Computed values

According to PBEsol, PtAu2Zn [Cmm2] has a V/N of 16 Å³/atom. At the PBEsol level, In2GaN3 [P-3m1] (at 5 GPa) shows a V/N of 11 Å³/atom. At the LDA level, LiBeAs [P4/nmm] (-1.5% biaxial strain in the (100) plane) shows a V/N of 13 Å³/atom. Experimentally, unstrained LiBeAs (P4/nmm) has a volume of 14.57 Å³/atom (diffraction). At the PBEsol level, 4H-carborundum shows a V/N of 10 Å³/atom. When SiC (R3m) is measured, the volume is 10.33 Å³/atom (diffraction).